Q: What does GFN1-xTB (tight binding) give for Mo₃NbS₈ (space group P6̄m2) (-3% biaxial strain in the (0001) plane) (remark: doubtful: it relaxed to a cell whose proportions differ from the given one's by over 8%)?
A: The volume is 16.5 Å³/atom.

Task: estimate the revPBE+D3(BJ) result for β-tin(IV) nitride (space group P6₃/m).
Answer: volume 17.1 Å³/atom

As measured, Sr (Fm-3m) has a volume of 56.32 Å³/atom (diffraction).
Task: estimate the DFT-PBEsol result for fcc strontium.
Answer: volume 51.6 Å³/atom

Task: estimate the DFT-PBEsol result for AuFeO2 (space group C2/m).
Answer: volume 11.8 Å³/atom

Task: estimate the DFT-PBEsol result for hexagonal close-packed cadmium metal.
Answer: density of states within about 0.2 eV of the Fermi level 0.337 states/eV per atom, Drude plasma energy (mean over directions) 8.078 eV, Drude plasma energy (in the basal plane) 7.907 eV, Drude plasma energy (along c) 8.409 eV, resistivity times mean free path, ρλ (mean over directions) 10.63 10⁻¹⁶ Ω m² and resistivity times mean free path, ρλ (in the basal plane) 10.63 10⁻¹⁶ Ω m²

Task: estimate the r2SCAN+rVV10 result for WMoSe4 (space group P-6m2) (at 4.5 GPa).
Answer: volume 19.2 Å³/atom

Q: What does DFT (LDA) give for Co₆TaTi (space group P4/mmm)?
A: The density of states within about 0.2 eV of the Fermi level is 1.102 states/eV per atom and the largest spin moment on one atom is 0.000 μB.

Q: What does RPBE give for La2AlTaO7 (space group Cmmm)?
A: The mean electron effective mass is 0.29 m_e.

Q: What does DFT (LDA) give for O₄SnTe (space group Cmmm)?
A: The formation energy is -1.58 eV/atom.

Q: What does PET-OMat-S (machine-learned potential) give for ordered NiGa₀.₂₅Al₀.₇₅ (space group P4/mmm)?
A: The bulk modulus is 157 GPa.

Task: estimate the DFT-PBEsol result for pretulite (scandium orthophosphate) (+0.75% uniaxial strain along [110]) (remark: without LO-TO splitting).
Answer: highest zone-center phonon frequency 1053 cm-1

Q: What does PET-OMat-S (machine-learned potential) give for BaBi₂Mg₂ (space group P3̄m1) (-1.2% uniaxial strain along [0001])?
A: The energy relative to the unstrained cell is 0.772 meV/atom and the uniaxial stress, positive in tension is -0.575 GPa.

Q: What does DFT-PBEsol give for ordered InTe₀.₅S₀.₅ (space group R3̄m)?
A: The density of states within about 0.2 eV of the Fermi level is 0.486 states/eV per atom and the mean Fermi velocity is 7.297 10⁵ m/s.

Experimentally, unstrained SiC (6H, P63mc) has a static permittivity of 9.6 (298 K).
Q: What does DFT-PBE give for 6H-SiC (space group P63mc) (+0.5% biaxial strain in the (0001) plane)?
A: The static dielectric constant is 10.5.

Q: What does LAK give for Ba4PbSn5O15 (space group P4/mmm) (+2.25% shear strain between [100] and [001])?
A: The mean electron effective mass is 0.24 m_e.

In the lab, Ba2NiO6Re (Fm-3m) shows a saturation moment per atom of 0.1 μB.
Task: estimate the PBE+U result for Ba₂NiO₆Re (space group Fm3̄m).
Answer: net magnetic moment 0.30 μB/atom

Q: What does SevenNet-0 (machine-learned potential) give for F₆NaTlZn₂ (space group Pmm2) (at 7.5 GPa)?
A: The volume is 12.9 Å³/atom.

Task: estimate the DFT (LDA) result for Cu₃NiRu (space group I4mm) (-1.6% biaxial strain in the (110) plane).
Answer: density of states within about 0.2 eV of the Fermi level 0.981 states/eV per atom

Task: estimate the PET-MAD-S 1.6 (machine-learned potential) result for ordered Hf₀.₅Zr₀.₅SiO₄ (space group I4̄m2) (at 20 GPa).
Answer: volume 10.1 Å³/atom

Task: estimate the SevenNet-0 (machine-learned potential) result for As₃Mn₂Sr₂Zn (space group I4mm) (remark: not the ground state; without LO-TO splitting).
Answer: highest zone-center phonon frequency 261 cm-1

Q: What does optB86b-vdW give for CN₄Nb₄W (space group R3m)?
A: The density of states within about 0.2 eV of the Fermi level is 0.439 states/eV per atom.

Q: What does DFT-PBE give for TaSiC2 (space group P3m1)?
A: The density of states within about 0.4 eV of the Fermi level is 0.322 states/eV per atom.

Task: estimate the DFT-PBEsol result for Hg5Se4Te (space group I-4m2).
Answer: volume 29.9 Å³/atom

Q: What does DFT-PBEsol give for ordered Sn₀.₅Si₀.₅O₂ (space group P2₁) (+3% biaxial strain in the (001) plane)?
A: The mean electron effective mass is 0.60 m_e.